DFT results

B$_4$NAsSb$_2$ (P3m1) by DFT-PBEsol => volume per atom 14.0 Å3/atom
PdNiInSb (P4mm) by SevenNet-0 (machine-learned potential) => volume per atom 18.6 Å3/atom
MgVS2 (C2/m) by DFT-r2SCAN => volume per atom 16.9 Å3/atom
CaSnC$_2$O$_6$ (R$\bar{3}$), +1.5% biaxial strain in the (0001) plane by DFT (LDA) => volume per atom 12.5 Å3/atom
Zr$_2$FeSi$_2$ (C2/m) by r2SCAN+rVV10 => volume per atom 15.9 Å3/atom
ScBiGa$_2$O$_6$ (P$\bar{3}$) by DFT-r2SCAN => volume per atom 12.1 Å3/atom
ScCu$_3$O$_6$ (Cmmm) by DFT-PBEsol => volume per atom 10.1 Å3/atom
Ta$_2$PdSb$_3$ (P$\bar{4}$m2) by DFT-r2SCAN => volume per atom 20.4 Å3/atom
simple cubic BaBiO$_3$, at 6 GPa by DFT (LDA) => volume per atom 15.4 Å3/atom; vs expt.: BaBiO3 (C2/m) at ambient pressure: volume 16.35 Å³/atom (diffraction)
Ca$_4$CdSn$_2$ (R$\bar{3}$m), at 4 GPa by PET-MAD-S 1.6 (machine-learned potential) => volume per atom 28.4 Å3/atom
SiHF$_3$ (P6$_3$), at 8 GPa by rVV10 => volume per atom 10.2 Å3/atom
2H-TaSe$_2$ (P6$_3$/mmc), -3% uniaxial strain along [11-20] by rVV10 => volume per atom 22.7 Å3/atom; vs expt.: unstrained TaSe2 (P63/mmc): volume 21.58 Å³/atom (diffraction)
Sr$_2$RuFeO$_6$ (C2/m), +1% uniaxial strain along [100] by DFT-PBEsol (remark: doubtful) => volume per atom 11.6 Å3/atom
GeF4 (C2/c) by HSE06+D3 => volume per atom 15.7 Å3/atom; vs expt.: GeF4 (I-43m): volume 16.50 Å³/atom (diffraction)
C$_8$H$_6$N$_2$S$_6$ (P2$_1$/c) by r2SCAN+D3(BJ)-ATM => volume per atom 13.6 Å3/atom; vs expt.: volume 13.60 Å³/atom (150 K, diffraction)
LaY2O4 (Cmcm) by MACE-MPA-0 (machine-learned potential) => volume per atom 15.1 Å3/atom
SrPt$_2$AlGe (P4/nmm) by PET-OMAD-S (machine-learned potential) => volume per atom 19.2 Å3/atom
Nb$_2$MoSi$_2$ (P4/mbm) by DFT-PBEsol => volume per atom 15.1 Å3/atom
Bi$_2$SbGaS$_6$ (R3m), at 3 GPa by DFT (LDA) => volume per atom 21.1 Å3/atom
Ti2CoAu (P4/mmm) by optB88-vdW => volume per atom 15.0 Å3/atom
CuFe2Si (Fm-3m) by DFT-PBEsol => volume per atom 10.7 Å3/atom
TaRu$_3$ (Pm$\bar{3}$m) by HISS => volume per atom 14.1 Å3/atom
Sr$_6$TaO$_8$ (Fm$\bar{3}$m), -2% biaxial strain in the (001) plane by SevenNet-l3i5 (machine-learned potential) => volume per atom 17.6 Å3/atom
Cd$_4$S$_3$Se (Pmn2$_1$) by Stillinger-Weber (force field) => volume per atom 25.5 Å3/atom